barium manganese tetrafluoride (space group Cmc2$_1$) by r2SCAN+rVV10 → a-axis length 4.250 Å, cell length b 14.881 Å, lattice constant c 5.883 Å [lab value: a = 4.22, b = 15.1, c = 6 Å (255 K, diffraction, on the paper's own axes)]
orthorhombic diarsenic pentoxide by HSEsol → atomic volume 12.0 A^3/atom [lab value: volume 12.07 Å³/atom (diffraction)]
monoclinic lead(II) chromate by LDA → bulk modulus B 62 GPa [lab value: bulk modulus 57 GPa (powder, 295 K, X-ray diffraction in a diamond cell)]
hübnerite (manganese(II) tungstate) by r2SCAN+D3 (remark: D3 may have made this false; without LO-TO splitting) → highest optical phonon frequency at Γ 844 1/cm [lab value: highest zone-centre phonon 885 cm⁻¹ (wolframite, 298 K, highest Raman-active mode, Ag; infrared modes not listed, Raman spectroscopy)]
antifluorite lithium sulphide (space group Fm$\bar{3}$m) by r²SCAN → calculated E$_g$ (direct) 4.96 eV
InVO4 (space group Cmcm) by MS2, Reuss's bound, as under hydrostatic pressure → bulk modulus B 77 GPa [lab value: bulk modulus 69 GPa (powder, synchrotron X-ray diffraction in a diamond-anvil cell)]
α-scandium by BEEF-vdW → C$_{33}$ 78.5 GPa, C$_{44}$ 34.2 GPa, C$_{66}$ 29.3 GPa [lab value: C33 107 GPa (295 K, measured values compiled by Hearmon), C44 27.7 GPa (hcp, single crystal, 298 K), C66 29.8 GPa (hcp, 300 K)]
face-centered cubic palladium by revPBE → magnetization M 0.27 μB per atom
HoAu$_2$ (space group I4/mmm) by optB86b-vdW → formation energy from the elements -0.93 eV atom⁻¹
rocksalt strontium monotelluride by BLYP → C$_{33}$ 64.6 GPa, C$_{44}$ 15.6 GPa, C$_{66}$ 15.6 GPa
rocksalt manganese monosulfide by HSE06 → calculated bandgap 2.94 eV
monoclinic tungstic oxide (space group P2$_1$/c) by r2SCAN+rVV10 → atomic volume 12.8 A^3/atom [lab value: volume 13.22 Å³/atom (diffraction)]